| formula | space group | system | lab value | method | cell volume per atom [Å^3/atom] |
|---|---|---|---|---|---|
| C54 titanium disilicide | Fddd | +1.5% uniaxial deformation along [010] | unstrained TiSi2 (Fddd): volume 14.14 Å³/atom (diffraction) | PBE | 14.4 |
| Rb4Br3F | Pm-3m | - | - | PBE | 39.7 |
| CuPt-ordered AlGaAs2 | - | - | - | GFN1-xTB (tight binding) | 22.8 |
| InPdAu | F-43m | - | - | PET-MAD-S 1.6 (machine-learned potential) | 20.8 |